## Ga2In2PSb3 in R3m, ε_biax = -1% in the (0001) plane
GGA-PBE results
perpendicular strain ε_⊥ along the (0001) normal: 0.509 %

## GeSiTi2 in Immm
PET-OMAD-S (machine-learned potential) results
remark: without LO-TO splitting
highest-frequency Γ mode without LO–TO splitting: 356 cm^-1

## ScAs in Fm-3m, on the lattice of HoAs
PW91 results
calculated band gap E_g: 0.00 eV

## lithium fluoride (LiF) in F-43m, under 6 GPa
GGA-PBEsol results
ρ: 2.354 g/cm³
average nearest-neighbor distance: 1.811 Å
minimum pair distance r_min around Li sites: 1.811 Å
expt.: LiF (Fm-3m) at ambient pressure: density = 2.6 g/cm³ (single crystal, 293 K)

## B2 RuTi in Pm-3m, under 10 GPa
r²SCAN results
calculated band gap E_g: 0.00 eV
expt.: RuTi (B2, Pm-3m) at ambient pressure: band gap = 0 eV (a metal, no gap)

## vanadium ditelluride (VTe2), atomically thin sheet
revPBE results
largest local magnetic moment (spin contribution): 1.055 Bohr magnetons

## barium sulfide (BaS) in P6_3/mmc
GGA-PBEsol results
cell parameter a: 4.375 Å
lattice parameter c: 7.683 Å
ρ: 4.417 g/cm³
average nearest-neighbor distance: 3.173 Å
d_min(S–first shell): 3.173 Å
longest S–neighbour distance in the first coordination sphere: 3.173 Å
expt.: BaS (phase not stated): density = 4.25 g/cm³ (cubic)

## rubidium hexaiodotellurate (Rb2TeI6) in Fm-3m
GGA-PBE results
mean atomic volume: 47.1 Å3/atom

## Br3Cs2I3Sn in Fmm2, [001]–[010] shear strain: +4.5%
MS2 results
remark: doubtful
directional harmonic mean hole mass ⟨1/m_h*⟩⁻¹: 0.743 m0

## Al10CoW in R-3
EAM (force field) results
elastic stiffness coefficient c44: 23.29 GPa

## Li2Na2SSe in R3m
HSE06@PBE results
calculated direct gap E_g,dir: 3.604 eV

## BiGeSbTe4 in R3m, ε_biax = -1.5% in the (0001) plane
r2SCAN+rVV10 results
calculated direct gap E_g,dir: 0.269 eV
expt.: unstrained BiGeSbTe4 (trigonal, R-3m): band gap = 0.2 eV

## CoRu7 in Pmmm
r²SCAN results
average DOS within approximately ±0.2 eV of the Fermi level: 1.064 states/eV per atom
DOS spin polarization near E_F: -8.88 %
largest local magnetic moment (spin contribution): 1.841 Bohr magnetons

## In2GaAlO6 in R3
PBEsol+D3(BJ) results
remark: doubtful
directional harmonic mean hole mass ⟨1/m_h*⟩⁻¹: 1.545 m0

## Ru2NbVN4 in Cm, -1.2% biaxial strain in the (001) plane
GGA-PBE results
cell parameter a: 5.687 Å
b: 5.482 Å
lattice parameter c: 5.730 Å
ρ: 8.416 g/cm³
average nearest-neighbor distance: 2.059 Å
d_min(Ru–first shell): 2.029 Å

## AlGa3P4 in R3m
LDA results
enthalpy of formation: -0.48 eV atom⁻¹

## CrMoN3Ti in P3m1
PET-OMat-S (machine-learned potential) results
enthalpy of formation: -0.80 eV atom⁻¹

## LaTaO4 in Cmc21, at 6 GPa
GGA-PBEsol results
mean atomic volume: 12.9 Å3/atom
expt.: LaTaO4 (Cmc21) at ambient pressure: volume = 13.63 Å³/atom (diffraction)

## Sc2SeTe2, atomically thin sheet, uniaxial strain ε_yy = +2%, y in-plane and ⊥ shortest lattice vector
HSE06 results
calculated band gap E_g: 1.45 eV

## CsKMgTe2 in P-4m2
r²SCAN results
lowest optical-branch frequency at the BZ center (negative for an imaginary mode): 53.25 cm^-1

## PtInAl in F-43m
GGA-PBEsol results
mean atomic volume: 19.4 Å3/atom

## LiCu7O4 in C2/m
GGA-PBEsol results
mean atomic volume: 12.5 Å3/atom

## Pt3Se8Ti in C2/m
r2SCAN+D3(BJ) results
d_min(Ti–first shell): 2.571 Å
longest Ti–neighbour distance in the first coordination sphere: 2.578 Å

## lithium iodide (LiI) in Fm-3m
PET-OMat-S (machine-learned potential) results
mean atomic volume: 27.2 Å3/atom
expt.: volume = 27.00 Å³/atom (diffraction)

## cubic PbTiO3 in Pm-3m
r²SCAN results
calculated direct gap E_g,dir: 1.964 eV

## As2Ga3Sb in Imm2, ε_biax = -3% in the (100) plane
GGA-PBEsol results
ΔE vs. the undeformed cell: 19.64 meV/atom
average in-plane stress (σ_xx + σ_yy)/2 (tensile > 0): -4.265 GPa

## GePSe3 in C2/m, constrained to the SnPSe3 lattice
rev-vdW-DF2 results
average nearest-neighbor distance: 2.375 Å
average nearest-neighbor distance at the 6-coordinate Ge site: 2.949 Å

## monoclinic sodium hydroxide
SevenNet-0 (machine-learned potential) results
mean atomic volume: 11.3 Å3/atom
expt.: volume = 10.98 Å³/atom (diffraction)

## MgSe4Zn3 in R-3m
PBEsol+U results
calculated band gap E_g: 0.00 eV

## KS2Y in R-3m, ε_biax = +3% in the (0001) plane
PET-OMat-S (machine-learned potential) results
ΔE vs. the undeformed cell: 14.14 meV/atom
average in-plane stress (σ_xx + σ_yy)/2 (tensile > 0): 2.774 GPa

## Na2SbNbO6 in R-3
GGA-PBE results
remark: doubtful: it includes the strain energy of another functional's geometry
enthalpy of formation: -2.03 eV atom⁻¹

## PtS2Se2V in P3m1, constrained to the SnPtS2Se2 lattice
GGA-PBE results
magnetization M: 0.19 μ_B/atom